{"formula": "Ba2ZrTiO6", "sg": "C2/m", "case": "on the lattice of Sr2ZrTiO6", "xc": "revPBE0", "theoretical min. direct gap [eV]": 4.824}
{"formula": "TaBiO4", "sg": "I41/a, No. 88", "xc": "HISS", "theoretical min. direct gap [eV]": 5.417, "experimental value": "TaBiO4 (P-1): band gap = 2.77 eV (powder, UV-visible diffuse reflectance)"}
{"formula": "L-Mg2NF", "case": "+2% biaxial strain in the (110) plane, other dimensions held", "xc": "HSE06@PBE", "theoretical min. direct gap [eV]": 3.364}
{"formula": "PdAg2S2", "sg": "Cmc21, No. 36", "xc": "HSEsol", "theoretical min. direct gap [eV]": 1.264, "hole conductivity effective mass (directional harmonic mean) [mₑ]": 0.669}
{"formula": "TaLaO4", "sg": "I41/a, No. 88", "xc": "HSE06", "theoretical min. direct gap [eV]": 6.502}
{"formula": "Al2Se5", "sg": "C2/m, No. 12", "case": "-2% uniaxial strain along [010]", "xc": "SCAN+rVV10", "theoretical min. direct gap [eV]": 1.916}
{"formula": "NaB2NbO6", "sg": "R-3, No. 148", "xc": "GW (G0W0 from HSE06)", "theoretical min. direct gap [eV]": 6.231}
{"formula": "AuYOSe", "sg": "Cmme, No. 67", "xc": "HSE03", "theoretical min. direct gap [eV]": 1.180}